Calculated properties

According to PET-MAD-S 1.6 (machine-learned potential), ZnSrSi3 (space group I4mm, #107) (same cell size and shape as SrAuSi3) (remark: without LO-TO splitting) has a top optical phonon of 330 cm-1.
At the DFT-PBEsol level, hafnium germanate (HfGeO4) (space group P-421m, #113) shows a lowest optical phonon at the zone centre (negative if imaginary) of 91.19 cm⁻¹, a mean electronic relative permittivity of 4.715, a long-wavelength refractive index (mean over directions) of 2.171 and a birefringence (extraordinary less ordinary index) of 0.117.
At the DFT-PBE level, Fe3TiO6 (space group R3, #146) (-1% (0001) biaxial strain) shows a strain normal to the (0001) plane of 0.960 %.
According to SCAN, SnMgAu2Y2 (space group P3m1, #156) has a density of states within about 0.2 eV of the Fermi level of 0.676 states/eV per atom.
According to PW91, vacancy-ordered double perovskite cesium hexachlorotungstate(IV) has an energy of formation of -1.4 eV/atom. When Cs2WCl6 (Fm-3m) is measured, the formation enthalpy is -1446 kJ/mol (298 K, combustion calorimetry).
At the AM05 level, R-niobium pentoxide (space group C2/m, #12) shows an energy of formation of -2.7 eV/atom. Measurements on Nb2O5 (α, P2/m) find a formation enthalpy of -1902 kJ/mol (298 K).
At the DFT-r2SCAN level, CdPtLi2 (space group F-43m, #216) shows a volume of 16 Å³/atom.
According to DFT (LDA), Hf4Ta3 (space group Imm2) has a longest distance from Hf to its first shell of neighbours of 3.127 Å.
According to DFT-PBE, Zr2MoTaSi4 (space group Pmmm, #47) (at a pressure of 2.5 GPa) has a density of states within about 0.2 eV of the Fermi level of 0.658 states/eV per atom.
According to GFN1-xTB (tight binding), ordered W0.5Mo0.5S0.25Se1.75 (space group Pm, #6) (+3% (001) biaxial strain) (remark: doubtful: it relaxed to a cell whose proportions differ from the given one's by over 8%) has a mean electron mass of 0.91 m_e.
At the GFN1-xTB (tight binding) level, AgCu2Cl3 (space group I-4m2) shows a shear modulus (Hill average) of 9.27 GPa, a Young's modulus (Hill average) of 26.31 GPa, an elastic constant C11 of 67.12 GPa, an elastic constant C12 of 40.75 GPa and an elastic constant C13 of 51.25 GPa.
At the DFT-PBEsol level, TiSc2BaO6 (space group Imm2, #44) shows a static permittivity of 21.
At the DFT-PBE level, B6AlSb7 (space group Cm, #8) (-1.2% axial strain in the [100] direction) shows a theoretical smallest direct gap of 0.262 eV.
At the DFT (LDA) level, 1T-tin diselenide (+1% (0001) biaxial strain) (remark: without LO-TO splitting) shows a top optical phonon of 239 cm-1.
At the PET-OMat-S (machine-learned potential) level, GaIn2P3 (space group P3m1, #156) (+1.5% axial strain in the [0001] direction) shows an energy relative to the unstrained cell of 1.891 meV/atom and a uniaxial stress, positive in tension of 1.684 GPa.
At the DFT-PBEsol level, layered LiRhO2 (space group R-3m) shows a volume of 9 Å³/atom.
According to PET-OMAD-S (machine-learned potential), ordered Zr0.5Ti0.5Mo2N3 (space group P-3m1, #164) has a lowest optical phonon at the zone centre (negative if imaginary) of 96.58 cm⁻¹.
According to DFT-PBE, WZrCB (space group R3m, #160) (sheared by +0.75% between the [0001] and [1-100] axes) has a mean distance to the nearest neighbour of 2.247 Å, a shortest distance from W to its first shell of neighbours of 2.211 Å and a longest distance from W to its first shell of neighbours of 2.250 Å.
At the DFT-PBEsol level, a 2D sheet of ordered GeS0.5Se1.5 shows a mean distance to the nearest neighbour of 2.484 Å, a height between the outermost atoms of 3.050 Å, a lattice constant a of 3.516 Å, a lattice constant b of 6.116 Å and a mean distance from the Ge site to its 6 nearest neighbours of 2.516 Å.
According to DFT-PBE, MnNaAs (space group P4/nmm, #129) (-1.2% (110) biaxial strain) has a net moment of 0.0 μB/atom.
According to PBE+U, GdCoAl4 (space group Pmma) has a lattice constant a of 7.637 Å, a lattice constant b of 4.001 Å and a lattice constant c of 6.782 Å.
At the SevenNet-l3i5 (machine-learned potential) level, Ta3HfC2N2 (space group P3m1, #156) (-0.8% axial strain in the [0001] direction) shows an energy relative to the unstrained cell of 0.825 meV/atom and a uniaxial stress, positive in tension of -2.746 GPa.
According to PBE+U, V4Li2O11 (space group C2/m, #12) has a largest spin moment on one atom of 0.000 μB.
According to DFT (LDA), GaAlAsSb (space group Pmm2) (-2% biaxial strain in the (001) plane) has a lowest optical phonon at the zone centre (negative if imaginary) of 61.77 cm⁻¹.
According to DFT-HSE06, α-tin selenide (sheared by +2.25% between the [001] and [100] axes) has a theoretical band gap of 1.0 eV. In experiments on unstrained SnSe (orthorhombic Pnma layered), the band gap is 0.83 eV (295 K, near-infrared absorption spectroscopy).
At the optB88-vdW level, Al3FeSc2 (space group R-3m, #166) (same cell size and shape as Lu2FeAl3) shows a net moment of 0.3 μB/atom.
At the PBE+D3 level, wurtzite indium nitride (space group P63mc, #186) (+1% (10-10) biaxial strain) shows an energy relative to the unstrained cell of 1.854 meV/atom and a mean in-plane stress, positive in tension of 2.095 GPa.
At the PET-MAD-S 1.6+D3(BJ) (machine-learned potential) level, ordered Hf0.5Zr0.5SnSe4 (space group C2, #5) shows a volume of 31 Å³/atom.
At the DFT-PBE level, AuNa2P (space group Cmcm, #63) (+1% [001] uniaxial strain, lateral dimensions fixed) (remark: without LO-TO splitting) shows a top optical phonon of 328 cm-1.
According to revTPSS, ordered Zr0.5Ti0.5N (space group P4/mmm, #123) has a volume of 11 Å³/atom.
At the PBE0@PBE level, a 2D sheet of ZnPbTe2 shows an ionization energy of 6.1 eV.
According to DFT-PBEsol, InScO3 (space group R-3, #148) (+1% (0001) biaxial strain) has a strain normal to the (0001) plane of -0.802 %.